Computed values

MACE-MPA-0 (machine-learned potential) predicts that rhombohedral ordered Cd₀.₂Zn₀.₈O in R3m, #160 (+3% isotropic strain within the (0001) plane) has a volume per atom of 14 Å³/atom.

optB86b-vdW predicts that tetragonal LaPdGa₂Al₄ in P4/mmm, #123 has a volume per atom of 19 Å³/atom.

optPBE-vdW predicts that monoclinic NaLi₃Be₂Te₂S₂ in Cm, #8 has a volume per atom of 20 Å³/atom.

HISS gives tetragonal Ti₈Fe₂ZnCd in I4/mmm, #139 a volume per atom of 16 Å³/atom.

PET-MAD-S 1.6 (machine-learned potential) gives CdLa3O in Pm-3m (+2% uniaxial strain along [110]) a volume per atom of 26 Å³/atom.

r2SCAN+D4 predicts that rhombohedral ordered Hg₀.₇₅Zn₀.₂₅Se in R3m, #160 has a volume per atom of 27 Å³/atom.

PBEsol+D3 predicts that rhombohedral ordered ZnSe₀.₅Te₀.₅ in R3m, #160 has a volume per atom of 24 Å³/atom.

PBEsol gives monoclinic Y₅ScN₆ in C2/m, #12 a volume per atom of 14 Å³/atom.

PBEsol gives Cd4Zn3S6Se in R3m (at 3 GPa) a volume per atom of 22 Å³/atom.

PBEsol predicts that monoclinic GaB₂AlN₃As in Pm, #6 has a volume per atom of 10 Å³/atom.

r2SCAN+rVV10+SOC predicts that NaLi2Zr3Rh3Sn3 in Imm2 has a volume per atom of 17 Å³/atom.

PBEsol predicts that tetragonal Y₂SiTe in P4/mmm, #123 has a volume per atom of 26 Å³/atom.

PET-OMAD-S (machine-learned potential) predicts that rhombohedral InGa₅BN₇ in R3m, #160 has a volume per atom of 11 Å³/atom.

r2SCAN+D3(BJ) gives 1T-VSe2 in P-3m1 (+1% uniaxial strain along [0001]) a volume per atom of 20 Å³/atom.

PET-OMat-S (machine-learned potential) gives D022 NbPd3 in I4/mmm a volume per atom of 16 Å³/atom. When it is measured, the volume is 14.90 Å³/atom (diffraction).

LDA predicts that trigonal ZnI₂ in P3̄m1, #164 has a volume per atom of 30 Å³/atom.

r²SCAN gives Ca2In in I4/mmm a volume per atom of 33 Å³/atom. Experimentally, Ca2In (Pnma) has a volume of 32.53 Å³/atom (diffraction).

r²SCAN gives trigonal HgZn₃STe₃ in P3m1, #156 a volume per atom of 28 Å³/atom.

HSE03 predicts that tetragonal Ni₂B in I4/mcm, #140 (-1% isotropic strain within the (001) plane) has a volume per atom of 8 Å³/atom. As measured, unstrained Ni2B (I4/mcm) has a volume of 8.82 Å³/atom (diffraction).

PBEsol gives rhombohedral CoIr₃Sb₄Te₄ in R3, #146 (+1.2% isotropic strain within the (0001) plane) a volume per atom of 22 Å³/atom.

r²SCAN predicts that Cu2Sb-type MnAlGe has a volume per atom of 15 Å³/atom. Experimentally, it has a volume of 15.15 Å³/atom (diffraction).

LDA predicts that VFeCoSi in F-43m has a volume per atom of 11 Å³/atom.

r²SCAN predicts that monoclinic Sr₂CaZr₃N₆ in C2/m, #12 has a volume per atom of 14 Å³/atom.

r²SCAN predicts that Ti3O in R-3c has a volume per atom of 14 Å³/atom. As measured, Ti3O (P-31c) has a volume of 13.72 Å³/atom (diffraction).

LDA predicts that tetragonal Ca₁₀CuAg in I4/mmm, #139 (+1.2% isotropic strain within the (110) plane) has a volume per atom of 34 Å³/atom.

r2SCAN+SOC predicts that trigonal Ta₄Zr₂C₃ in P31m, #157 has a volume per atom of 15 Å³/atom.

optPBE-vdW gives trigonal Ru₂Al₃ in P3̄m1, #164 a volume per atom of 16 Å³/atom.

PBEsol gives rhombohedral Hf₂GaC in R3m, #160 a volume per atom of 16 Å³/atom.

r²SCAN predicts that RuPtNiSi3 in R3m has a volume per atom of 15 Å³/atom.

TM gives GeSi5C5Sn in P3m1 (+0.8% biaxial strain in the (0001) plane) a volume per atom of 13 Å³/atom.

r²SCAN gives tetragonal GaAl₃P₂Sb₂ in P4̄m2, #115 (ε_[001] = +2%, uniaxial) a volume per atom of 25 Å³/atom.

PET-OMat-S (machine-learned potential) gives orthorhombic TiRh₂ in Cmmm, #65 a volume per atom of 15 Å³/atom.